| formula | symmetry | system | theory | remark | result | experiment |
|---|---|---|---|---|---|---|
| MnPS3 | C2/m | +1.5% biaxial strain in the (001) plane | LDA | - | calculated band gap 0.9 eV | unstrained MnPS3 (layered MPS3 structure, C2/m): band gap = 2.94 eV (5 K, optical) |
| orthorhombic ordered Ge0.75Sn0.25 | Cmmm | - | PBEsol | - | density of states within about 0.2 eV of the Fermi level 0.438 states/eV per atom | - |
| tetragonal ordered BaZr0.5Hf0.5O3 | P4/mmm | Pmmm initial structure | MACE-MPA-0 (machine-learned potential) | - | volume 15 Å³ per atom | - |
| hexagonal ordered Sn0.5Si0.5O2 | P63 | - | PBEsol+D3(BJ) | - | calculated band gap 2.9 eV | - |
| cubic ZnMn3N | Pm-3m | - | PBEsol | - | formation energy -0.3 eV per atom | - |
| orthorhombic TiGeO4 | Cmmm | - | PBEsol | doubtful | mean electronic relative permittivity 5.975; long-wavelength refractive index (mean over directions) 2.444 | - |
| monoclinic ZnCoO2 | Cm | (001) in-plane biaxial strain of -3% | MACE-MPA-0 (machine-learned potential) | - | energy relative to the unstrained cell 12.27 meV/atom; mean in-plane stress, positive in tension -5.332 GPa | - |
| ScInN2 | Cm | - | RPBE | - | formation energy -0.8 eV per atom | - |
| InGaAs2 | R-3m | -0.8% biaxial strain in the (0001) plane | PBE | - | strain normal to the (0001) plane 1.103 % | - |
| Bi7AsTe4 | P3m1 | - | r²SCAN+rVV10 | - | density of states within about 0.4 eV of the Fermi level 0.443 states/eV per atom | - |
| hexagonal ordered W0.5Mo0.5S2 | P-6m2 | - | rVV10 | - | formation energy -0.9 eV per atom | - |
| tetragonal Co2Fe | I4/mmm | - | PBEsol | - | density 9.018 g/cm³; mean distance to the nearest neighbour 2.420 Å; lattice constant a 2.453 Å; lattice constant c 10.63 Å; mean distance from the Co site to its 12 nearest neighbours 2.458 Å | - |
| anti-Ruddlesden-Popper Sr4Sb2O | I4/mmm | applied [100]–[001] shear of +6.75% | vdW-DF2 | - | calculated smallest direct gap 1.369 eV | - |
| tetragonal Ti2YLaO6 | P4/mmm | using the LaYSc2O6 cell parameters | r2SCAN | - | mean distance to the nearest neighbour 2.166 Å; mean distance from the Ti site to its 6 nearest neighbours 2.013 Å | - |
| monoclinic Ti2Ta3C5 | C2/m | +1.5% axial strain in the [010] direction | PBEsol | - | volume 11 Å³ per atom | - |
| rhombohedral AlGa2ScO6 | R3 | (0001) in-plane biaxial strain of -2.25% | PBEsol | - | lattice constant a 4.928 Å; lattice constant c 13.65 Å; density 5.331 g/cm³; mean distance to the nearest neighbour 1.902 Å; shortest distance from Ga to its first shell of neighbours 1.905 Å; longest distance from Ga to its first shell of neighbours 2.068 Å | - |
| hexagonal MnTe | P63/mmc | (0001) in-plane biaxial strain of -1.2% | LDA | - | net magnetic moment 0.7 μB per atom | - |
| tetragonal Co6TaTi | P4/mmm | +1.2% axial strain in the [100] direction | RPBE | - | density of states within about 0.2 eV of the Fermi level 1.187 states/eV per atom; energy relative to the unstrained cell 1.059 meV/atom; uniaxial stress, positive in tension 2.527 GPa | - |
| AlGa3O6 | Cm | - | PBEsol | doubtful | hole mass (harmonic mean over directions) 3.261 m_e | - |
| IrCu | P-6m2 | -2.25% uniaxial strain along [1-100] | r2SCAN | - | density of states within about 0.2 eV of the Fermi level 1.059 states/eV per atom; mean Fermi velocity 3.286 10⁵ m/s | - |
| hexagonal Cu6PtCo | P-6m2 | - | LDA | - | net magnetic moment 0.2 μB per atom | - |
| m-ZrO2 | - | at 7.5 GPa | PBEsol | - | enthalpy relative to the P42/nmc structure -4.090 meV/atom | - |
| orthorhombic Re2YSiC | Cmcm | at 2 GPa | PBE | - | volume 16 Å³ per atom | - |
| hexagonal HfBeSi | P63/mmc | - | MACE-MPA-0 (machine-learned potential) | - | formation energy -0.7 eV per atom | - |
| rhombohedral ordered MgSe0.4Te0.6 | R-3m | - | LDA | - | formation energy -1.0 eV per atom | - |
| cubic HfNF | F-43m | -3.6% axial strain in the [111] direction | PBEsol | - | static dielectric constant 28 | - |
| trigonal Al6NiCo2 | P-3m1 | - | SevenNet-0 (machine-learned potential) | - | formation energy -0.5 eV per atom | - |
| tetragonal ZrAl2SrO6 | I-42m | at 5 GPa | rigid-ion Morse (force field) | - | volume 10 Å³ per atom | - |
| zinc-blende ScN | - | - | HSE06 | - | calculated band gap 3.6 eV | ScN (Fm-3m): band gap = 0.9 eV |
| B4NPAs2 | R3m | - | PET-MAD-S 1.6 (machine-learned potential) | - | formation energy -0.1 eV per atom | - |
| monoclinic ordered Sr0.5Ca0.5Mg2Sb2 | P2/m | - | PBEsol | - | lowest optical phonon at the zone centre (negative if imaginary) 61.91 cm⁻¹ | - |
| rhombohedral GaInO3 | R3c | (0001) in-plane biaxial strain of -3% | HSE06@PBE | - | calculated band gap 3.6 eV | unstrained GaInO3 (β-Ga2O3 type, C2/m): band gap = 3.3 eV (approximate) |